Computed values

Sn7Ni3 in Im-3m, No. 229
functional: DFT (r2SCAN)
magnetic moment: 0.00 μB/atom

CrTiO8S in P1, No. 1
functional: r2SCAN+U
magnetic moment: 0.00 μB/atom

γ′-tetrairon mononitride in Pm-3m, No. 221
functional: DFT (r2SCAN)
magnetic moment: 2.18 μB/atom
experiment: saturation moment per atom 1.772 μB (powder, magnetization)

cristobalite-like boron orthophosphate
functional: DFT (r2SCAN)
magnetic moment: 0.00 μB/atom

Cd5Ag6Sr3 in Immm, No. 71
functional: DFT (r2SCAN)
magnetic moment: 0.00 μB/atom

Rh4GeAs3 in Pm, No. 6
functional: DFT (r2SCAN)
magnetic moment: 0.00 μB/atom

Ba2CuGa in R3m
functional: rev-vdW-DF2
magnetic moment: 0.00 μB/atom

Fe2Ba2As4O11 in I4/mcm, No. 140
functional: r2SCAN+U
magnetic moment: 0.00 μB/atom

Ca2Ba3Si2N6 in C2/c, No. 15
functional: hybrid DFT (HSE06)
magnetic moment: 0.00 μB/atom

InIr2B2 in I4/mmm, No. 139
functional: DFT (r2SCAN)
magnetic moment: 0.00 μB/atom

BiBa6P3 in P21/m, No. 11
functional: r2SCAN+rVV10
magnetic moment: 0.00 μB/atom

YPtBi (yttrium platinum bismuth) in F-43m, No. 216
functional: r2SCAN+rVV10
magnetic moment: 0.00 μB/atom

GaCo3Gd3 in Cmcm, No. 63
functional: DFT (r2SCAN)
magnetic moment: 2.70 μB/atom

Ag2Ca3Li5 in P4/mbm, No. 127
functional: DFT (r2SCAN)
magnetic moment: 0.00 μB/atom

VBa2Br6 in P21/c, No. 14
functional: r2SCAN+rVV10
remark: the magnetic order is undecided
magnetic moment: 0.00 μB/atom

Sn6CoY2 in Cmmm, No. 65
functional: DFT (r2SCAN)
magnetic moment: 0.00 μB/atom

In3Te2S2 in C2/m, No. 12
functional: r2SCAN+rVV10
magnetic moment: 0.00 μB/atom

Sc3ZrCu2 in P4/mmm
functional: DFT (r2SCAN)
remark: the magnetic order is undecided
magnetic moment: 0.00 μB/atom

InF3 (indium trifluoride) in R-3c, No. 167
functional: rev-vdW-DF2
magnetic moment: 0.00 μB/atom

grossular (Al2Ca3Si3O12)
functional: r2SCANh
magnetic moment: 0.00 μB/atom

Sr3(AsO4)2 in R-3m
functional: r2SCAN+rVV10
magnetic moment: 0.00 μB/atom

BiCa4Br5 in C2/m, No. 12
functional: hybrid DFT (HSE06)
magnetic moment: 0.00 μB/atom

Sr2Sc2Ge2O in I4/mmm
functional: DFT (r2SCAN)
magnetic moment: 0.00 μB/atom

Gd2S3-type scandium sesquioxide in Pnma, No. 62
functional: DFT (r2SCAN)
magnetic moment: 0.00 μB/atom